Computed values

When bunsenite (nickel(II) oxide) is calculated with PBE (remark: not the ground state), the volumetric mass density is 6.631 g/cm³, the mean NN distance is 2.107 angstrom, the length of lattice vector a is 4.214 angstrom and the average of the 6 shortest interatomic distances from the Ni site is 2.107 angstrom. When NiO (Fm-3m) is measured, the density is 6.8 g/cm³ (NaCl type, pycnometry) and a = 4.177 Å (298 K).
When WVO4 [Pmn21] (+3% biaxial strain in the (010) plane) is calculated with BLYP, the electronic DOS in a window of about ±0.4 eV centered on the Fermi energy is 0.477 states/eV per atom, the spin polarisation near the Fermi level is 39.46 % and the maximum local spin moment is 1.293 μB.
When CoMnP [P-62m] (started as Amm2) is calculated with SevenNet-l3i5 (machine-learned potential), the energy relative to the P-62m phase is 0.00 meV/atom.
When wurtzite magnesia is calculated with r²SCAN, the electron effective mass m* is 0.36 m₀.
We ran SevenNet-0 (machine-learned potential) on Ru9Rh [P-6m2] (-2% biaxial strain in the (0001) plane) and found that its strain energy is 5.686 meV/atom and its mean biaxial stress (tension positive) is -2.987 GPa.
We ran PBE+D3(BJ) on WReS3Se [P3m1] and found that its V/N is 17.7 Å^3/atom.
When ScTaO4 [Pnc2] (-1.6% uniaxial strain along [001]) is calculated with PBE, the strain energy is 1.616 meV/atom and the stress along the uniaxial loading direction (positive for tension) is -2.650 GPa.
We ran SevenNet-0 (machine-learned potential) on Ca6SnO8 [Fm-3m] and found that its longitudinal acoustic velocity (polycrystalline average) is 6.942 km/s, its v_t (polycrystal) is 4.024 km/s and its Debye temperature from elastic wave velocities is 541.6 K.
When Cd4Hg2S3Se3 [P3m1] is calculated with revTPSS (remark: doubtful: it includes the strain energy of another functional's geometry), the formation energy from the elements is -0.40 eV per atom.
When Zn2SO4 [P2/c] (+0.75% biaxial strain in the (001) plane) is calculated with LDA, the calculated band gap is 2.44 eV.
When Cu2BiSbO4 [P21/m] is calculated with SevenNet-0+D3(BJ) (machine-learned potential), the V/N is 13.8 Å^3/atom.
When stishovite (silicon dioxide) is calculated with PBEsol, the formation energy from the elements is -2.73 eV per atom. In the lab, SiO2 (P42/mnm) shows a formation enthalpy of -874.4 kJ/mol (stishovite, 298 K).
We ran EAM (force field) on MoSi2-type Au2Al (-2% uniaxial strain along [001]) and found that its V/N is 17.3 Å^3/atom.
When a nanosheet of GeSnS2Se2 is calculated with r²SCAN, the E_vac − E_CBM is 5.55 eV.
When InGa3AlSbAs4 [Cm] is calculated with MACE-MPA-0 (machine-learned potential), the lowest optical phonon frequency at Γ (imaginary shown as negative) is 48.47 1/cm.
We ran r²SCAN on L12 La3In [Pm-3m] and found that its bulk modulus B is 39 GPa.
When DyAlO3 (dysprosium aluminate) [R-3c] is calculated with PBE, the calculated band gap is 0.00 eV.
We ran PBEsol on Sr3Co2O5Cl2 [I4/mmm] (-2% biaxial strain in the (001) plane) and found that its calculated band gap is 0.00 eV.
We ran PET-OMAD-S (machine-learned potential) on BiNb2SbS4 [P-3m1] and found that its bulk modulus B is 82 GPa.
We ran MACE-MPA-0 (machine-learned potential) on AlScTa2O8 [I-4] (remark: without LO-TO splitting) and found that its highest-frequency Γ mode without LO–TO splitting is 790 1/cm.
We ran PBEsol on LiLaVAs2 [Pmmm] (spins ferromagnetic) and found that its formation energy from the elements is -0.70 eV per atom.
We ran PBE on GaAlNAs [P-6m2] (remark: doubtful) and found that its electronic DOS in a window of about ±0.2 eV centered on the Fermi energy is 0.050 states/eV per atom.
When Cs2O [R-3m] (-2% biaxial strain in the (0001) plane) is calculated with PBE, the length of lattice vector a is 4.178 angstrom, the c lattice constant is 22.74 angstrom, the volumetric mass density is 4.083 g/cm³, the mean NN distance is 2.868 angstrom, the shortest O–X distance (X in the first shell) is 2.868 angstrom and the maximum first-shell bond length around oxygen is 2.868 angstrom. Measurements on unstrained Cs2O (anti-CdCl2 type, R-3m) find a = 4.25, c = 18.967 Å and a density of 4.6 g/cm³ (powder, directly observed, not X-ray density).
When Bi4S3Te3 [R3m] is calculated with LDA, the calculated E_g (direct) is 0.164 eV. Measurements on Bi2Te1.5S1.5 (alloy, R-3m) find a band gap of 0.2 eV (ARPES at 10-80 K).